We ran r2SCAN+rVV10 on trigonal FrHf$_2$N$_3$ (No. 164) and found that its E$_f$ is -1.46 eV per atom.
We ran r2SCAN+rVV10 on rhombohedral Ta$_2$CS$_2$ (No. 160) and found that its ρ is 8.83 g cm⁻³, its energy of cohesion is 6.94 eV per atom and its DOS at the Fermi level is 0.247 per eV per atom.
When tetragonal GdY$_2$Pd$_3$ (No. 123) is calculated with r²SCAN, the E$_f$ is -0.86 eV per atom.
We ran r²SCAN on orthorhombic AmFeC$_2$ (No. 38) and found that its E$_f$ is -0.09 eV per atom.
When Ag on 2-plane MgS on GaP(110) is calculated with our DFT code (LDA), the Schottky barrier to the conduction band is 1.95 eV, the log₁₀ of the areal density of midgap states is 13.05 per eV and cm², the interfacial separation energy is 1.46 J m⁻² and the slope parameter S is 0.26.
When monoclinic TlPb$_2$F$_7$ (No. 12) is calculated with r2SCAN+rVV10, the net magnetic moment μ is 0.00 Bohr magnetons per atom.
We ran GGA-PBE on the tetragonal KRu$_2$P$_2$ (001) surface (No. 139) and found that its surface energy σ is 0.34 J m⁻².
When Sr2TiGeO6 (Fm-3m) is calculated with r²SCAN, the mean atomic volume is 11.4 A^3/atom.
We ran our DFT code and PySCF (periodic CASCI) on K$_2$SiF$_6$ doped with tetravalent manganese and held at 6.5 GPa and found that its ⁴A_2 → ²E transition energy is 1.812 eV, its Stokes shift of the ⁴T_2 band is 0.405 eV and its optical emission energy is 1.812 eV.
When the hexagonal Ti$_2$HgN (10$\bar{1}$2) surface (No. 194) is calculated with r²SCAN, the surface energy σ is 1.86 J m⁻².
When triclinic Ce$_4$H(NH$_2$)$_3$N$_4$ (No. 1) is calculated with GGA-PBEsol, the mean atomic volume is 10.7 A^3/atom.
When KPbBiF6 (P-6) is calculated with r2SCANh, the mean atomic volume is 14.9 A^3/atom.
We ran r2SCAN+rVV10 on the cubic BaSrAuGa (110) surface (No. 216) and found that its vacuum work function is 2.73 eV.
When GaAs with 50% GaSb, doped with 10^19.65 cm⁻³ Be, grown at 700 °C with anion share 0.73 is calculated with our DFT code (r2SCAN) (remark: in holes, at the solubility limit), the base-10 logarithm of the doping limit per cm³ is 20.50.
When the (001) surface of V2Au6AlC (P2/m) is calculated with r²SCAN, the surface energy σ is 0.84 J m⁻².
When ballistically displaced Cd in InP subjected to −2.5% strain is calculated with PBEsol Born-Oppenheimer dynamics, the threshold displacement energy is 7.00 eV.
When chalcopyrite ZnSiAs2 (I-42d) is calculated with HSE, the mean atomic volume is 21.7 A^3/atom.
We ran r2SCAN+rVV10 on the zinc-blende ZnTe (110) surface and found that its electron affinity (semilocal DFT) is 3.39 eV and its semi-local DFT ionization potential (IP) is 5.32 eV. Experiment gives it an ionisation energy of 5.76 eV ((110) face). Experiment gives ZnTe (F-43m) an electron affinity of 3.53 eV.
We ran PBE with spin-orbit coupling, by independent particles and with the shift to HSE06's gap, at long wavelengths on triclinic PbThF$_8$ (No. 2) (gap: HSE06, wavelength: 589, thickness: 500) and found that its n(0) (IPA, with SOC) is 1.69 and its Δn(ω→0) (IPA+SOC) is 0.023.
When trigonal Rb$_2$BaTe$_2$ (No. 164) is calculated with r2SCAN+rVV10, the ρ is 4.08 g cm⁻³, the formation energy ΔE$_{cp}$ relative to the most competing phases is 78 meV/atom and the energy of cohesion is 3.27 eV per atom.
When tetragonal Ti$_3$Ge (No. 82) is calculated with r²SCAN, the ρ is 5.36 g cm⁻³, the formation energy ΔE$_{cp}$ relative to the most competing phases is 16 meV/atom, the energy of cohesion is 4.97 eV per atom and the DOS at the Fermi level is 0.82 per eV per atom.
When a 20 µm thick 3C-BP layer doped at 2 × 10¹⁵ cm⁻³ is calculated with Quantum ESPRESSO (PBE) (remark: an upper limit), the log10(J$_{tunnel}$) at V$_{BR}$ is -20 A/cm².
When orthorhombic Nb$_2$TcRhAs$_2$ (No. 31) is calculated with r²SCAN, the net magnetic moment μ is 0.00 Bohr magnetons per atom.
When MoS$_2$ containing 10^20 P atoms/cm³, grown at 675 °C and anion richness 1 (0 = anion-poor, 1 = anion-rich) is calculated with VASP (PBEsol), the log10 of the hole concentration in cm⁻³ is 10.70, the acceptor binding energy is 0.0980 eV, the decimal logarithm of the solubility in atoms per cubic centimetre is 11.99 and the chemical potential excess over saturation is 1.48 eV.
We ran r²SCAN on tetragonal Ti$_3$Nb$_2$Ge$_3$ (No. 87) and found that its E$_f$ is -0.65 eV per atom.
When the (0001) surface of CeN2H2 (P-3m1) is calculated with r2SCAN+rVV10, the ionization potential (IP) is 4.29 eV.
We ran r²SCAN on cubic K$_2$Pb$_2$S$_3$ (No. 199) and found that its ρ is 4.35 g cm⁻³ and its energy of cohesion is 3.27 eV per atom.
When the trigonal PdAuSn$_2$ (10$\bar{1}$0) surface (No. 164) is calculated with RPBE, the energy of carbon adsorption with the revised Perdew–Burke–Ernzerhof (RPBE) functional is 4.21 eV, the RPBE E$_{ad}$(CH$_3$) is 0.85 eV and the E$_{ads}$(C) − E$_{ads}$(CH$_3$) (RPBE) is 3.35 eV.
When cubic Cu$_2$ZnCl$_4$ (No. 227) is calculated with r²SCAN, the net magnetic moment μ is 0.00 Bohr magnetons per atom.
We ran r2SCAN+rVV10 on the A15 Ti$_3$Hg (210) surface and found that its surface energy σ is 2.35 J m⁻².
When cubic MgPd$_2$Ga (No. 225) is calculated with r²SCAN, the E$_f$ is -0.71 eV per atom.
When triclinic TeClF$_5$ (No. 1) is calculated with r2SCAN+rVV10, the mean atomic volume is 16.9 A^3/atom.